DFT results

| formula | space group | system | functional | remark | cell volume per atom [A^3/atom] | measured |
|---|---|---|---|---|---|---|
| hexagonal lanthanum trifluoride (LaF3) | P6_3/mmc, hexagonal | - | DFT-PBEsol | - | 13 | volume = 13.70 Å³/atom (diffraction) |
| rhombohedral Nb2Os3Co | R-3m, rhombohedral | - | DFT-r2SCAN | - | 15 | - |
| rhombohedral TaNb2W4Cu | R-3m, rhombohedral | - | GAM | - | 16 | - |
| orthorhombic BaSi2 | Pnma | at 4 GPa | PET-OMat-S (machine-learned potential) | - | 27 | BaSi2 (Pnma) at ambient pressure: volume = 29.03 Å³/atom (diffraction) |
| cubic KBaP | F-43m, cubic | +2.4% biaxial strain in the (110) plane | DFT-PBEsol | - | 37 | - |
| trigonal W2Sn3S3Se7 | P3m1, trigonal | - | r2SCAN+rVV10 | - | 23 | - |
| In2B2NAs3 | Amm2 | at 6 GPa | PET-OMat-S (machine-learned potential) | - | 17 | - |
| hexagonal LaSeH | P-6m2, hexagonal | - | DFT-r2SCAN | - | 20 | - |
| cubic MnCo7 | Fm-3m, cubic | +2% biaxial strain in the (001) plane | DFT (LDA) | doubtful | 10 | - |
| tetragonal Cu4UO5 | I4/m, tetragonal | - | SevenNet-0+D3(BJ) (machine-learned potential) | - | 12 | - |
| tetragonal iron trigallide (FeGa3) | P4_2/mnm, tetragonal | +0.75% uniaxial strain along [100] | MACE-MPA-0+D3(BJ) (machine-learned potential) | - | 15 | unstrained FeGa3 (P42/mnm): volume = 16.12 Å³/atom (diffraction) |
| trigonal AuAgCu6In4 | P3m1, trigonal | - | mBEEF | - | 16 | - |